Computed values

According to r²SCAN, Ca15CoS16 (I4/mmm) has a volume per atom of 23 A^3/atom. At the r2SCAN+rVV10 level, Y₂SbTe (P4/mmm) shows a volume per atom of 29 A^3/atom. At the r2SCAN+rVV10 level, RhLaGe₂ (Cmcm) shows a volume per atom of 20 A^3/atom. At the r²SCAN level, YTa3O9 (P21/m) shows a volume per atom of 12 A^3/atom. At the r2SCAN+rVV10 level, YSiI (P3̄m1) shows a volume per atom of 27 A^3/atom. According to r²SCAN, TlKO₂ (R3̄m) has a volume per atom of 16 A^3/atom. In the lab, Sr2CuO2Br (R-3m) shows a volume of 22.21 Å³/atom (diffraction). At the r²SCAN level, Sr2CuO2Br (R-3m) shows a volume per atom of 22 A^3/atom.